| Crystal | Symmetry | Case | Theory | Remark | Result | experimental value |
|---|---|---|---|---|---|---|
| ordered Ta$_{0.5}$Nb$_{0.5}$SSe | C2/m, no. 12 | - | PBE+D3(BJ) | - | lattice constant a 12.49 Å; lattice constant b 3.377 Å; lattice constant c 5.841 Å; density 6.738 g/cm³; mean distance to the nearest neighbour 2.508 Å; β of the conventional cell 97.03 ° | - |
| Sn$_3$Si$_2$Ge | I-4m2, no. 119 | - | optB86b-vdW | doubtful: it includes the strain energy of another functional's geometry | formation energy 0.14 eV/atom | - |
| BiSbSeTe2 | R3m | sheet, 2 layers | PBE+D3(BJ) | doubtful | ionization potential 4.66 eV | - |
| MoCrW$_2$O$_{12}$ | Amm2, no. 38 | - | LDA+U | doubtful: the gap is so narrow that the bands may be inverted | hole mass (harmonic mean over directions) 0.698 m_e | - |
| Ca2GaSb | Amm2 | (010) surface, 9.2 Å film | PBEsol | - | surface energy 0.86 J/m2 | - |
| W$_6$C$_5$ | C2/m, no. 12 | (010) facet, d$_{slab}$ = 9.1 Å | PBEsol | - | density of states within about 0.2 eV of the Fermi level 0.471 states/eV per atom | - |
| AlBN$_2$ | Cm, no. 8 | (010) facet, d$_{slab}$ = 8.2 Å | PBE | - | surface energy 1.34 J/m2 | - |
| Ba$_2$PCl | R-3m, no. 166 | (11-20) facet, d$_{slab}$ = 11.4 Å | LDA | - | mean distance to the nearest neighbour 3.068 Å; distance between the film's outermost nuclei 8.895 Å; shortest distance between two atoms 3.030 Å | - |
| CaMg$_2$Cl$_6$ | C2/m, no. 12 | ultrathin sheet, 1-layer-thick film | optB88-vdW | - | electron affinity 2.89 eV | - |
| InGaSSe | R3m | I substituting for S (next to 3 In), 1 in 8 | LDA | doubtful: it includes the strain energy of another functional's geometry | substitution energy 1.19 eV | - |
| CoNiSi4 | P4/nmm | (100) surface, 5.6 Å film | PBE | - | density of states within about 0.2 eV of the Fermi level 0.460 states/eV per atom | - |
| CoCuSi2 | Pmn21 | (100) surface, 10.2 Å film | PET-OMat-S (machine-learned potential) | - | surface energy 1.53 J/m2 | - |
| trirutile-type Ta$_2$MgO$_6$ | - | - | PBEsol | - | formation energy -2.96 eV/atom | - |
| PbSn$_4$S$_3$Te$_2$ | R3m, no. 160 | - | HSE06 | - | calculated smallest direct gap 0.349 eV | - |
| AgNa$_5$Li$_2$O$_4$ | C2/m, no. 12 | - | PBE | - | shear modulus (Hill average) 13.97 GPa; Young's modulus (Hill average) 37.63 GPa; highest zone-centre vibration of the computed cell 515.7 cm⁻¹; Poisson's ratio (Hill average) 0.346; longitudinal speed of sound in a polycrystal 4.601 km/s; transverse speed of sound in a polycrystal 2.230 km/s | - |
| SrCdSbF | P4/nmm | (100) surface, 8.9 Å film | RPBE | - | ionization potential 2.73 eV | - |
| AgTi$_2$ | I4/mmm, no. 139 | point defect Au$_{\mathrm{Ag}}$, 1 of 9 replaced | r2SCAN | - | density of states within about 0.4 eV of the Fermi level 0.670 states/eV per atom | - |
| MoW$_2$N$_3$ | Cm, no. 8 | vanadium substitutional on Mo, 1 of 6 replaced | rVV10 | doubtful: it includes the strain energy of another functional's geometry | substitution energy -1.99 eV | - |
| ordered W$_{0.375}$Mo$_{0.625}$N | P3m1, no. 156 | point defect O$_{\mathrm{N}}$ (site 5 of 8), doped with 4.17% oxygen | PBEsol | - | density of states within about 0.4 eV of the Fermi level 0.413 states/eV per atom | - |
| VTaN | P4/nmm, no. 129 | (100) facet, d$_{slab}$ = 6.1 Å | r2SCAN | - | magnetic moment 0.32 μB/atom | - |
| hawleyite (CdS) | - | - | PBE+D3(BJ) | - | volume 24.9 Å³/atom | volume = 24.81 Å³/atom (diffraction) |
| Ga2Al3As5 | - | (100) film, about 8 Å thick ({110} on the underlying cubic axes) | vdW-DF | - | ionization potential 5.26 eV | - |
| V$_2$MgO$_6$ | C2/m, no. 12 | (110) facet, d$_{slab}$ = 9.8 Å | LDA+U | - | calculated band gap 2.58 eV | - |
| Al$_2$InAs$_3$ | I-4m2, no. 119 | (100) facet, d$_{slab}$ = 8.2 Å | PBE0@PBE | - | electron affinity 3.55 eV | - |
| NbTaCN | Pmm2, no. 25 | point defect Ge$_{\mathrm{C}}$ (next to 2 Nb and 4 Ta), 1 of 8 replaced | r2SCAN | - | lattice constant a 2.889 Å; lattice constant b 3.045 Å; lattice constant c 10.52 Å; mean distance from the doped site to its 6 nearest neighbours 2.434 Å; change in volume per atom 3.828 % | - |
| Mg4SnSiO8 | F-43m | - | PBE | doubtful | hole mass (harmonic mean over directions) 3.663 m_e | - |
| beta-AuTi$_3$ | Pm-3n, no. 223 | point defect Hf$_{\mathrm{Ti}}$, doped with 16.7% hafnium | PBEsol | - | density of states within about 0.4 eV of the Fermi level 1.068 states/eV per atom | - |
| beta-Sn$_3$N$_4$ | - | (0001) facet, d$_{slab}$ = 5.2 Å | PBEsol | - | ionization potential 5.68 eV | Sn3N4 (Fd-3m): ionisation energy = 5.9 eV (film) |
| Ge3Si3C2 | P3m1 | neutral Si-on-C antisite (next to 3 Ge and 1 Si), 32-atom cell, from the pure elements | r2SCAN | doubtful: it includes the strain energy of another functional's geometry | formation energy 0.15 eV | - |
| TiCoCu2 | Pmmm | (110) surface, 6.5 Å film | revPBE | doubtful | density of states within about 0.2 eV of the Fermi level 0.980 states/eV per atom; largest spin moment on one atom 0.943 μB | - |
| Ni$_2$O$_3$ | R-3c, no. 167 | (0001) facet, d$_{slab}$ = 6.6 Å | PBE | - | mean distance to the nearest neighbour 1.857 Å; distance between the film's outermost nuclei 5.179 Å; shortest distance between two atoms 1.800 Å | - |
| BN | P-6m2, no. 187 | ultrathin sheet, 1-layer-thick film | LDA | - | ionization potential 6.08 eV | - |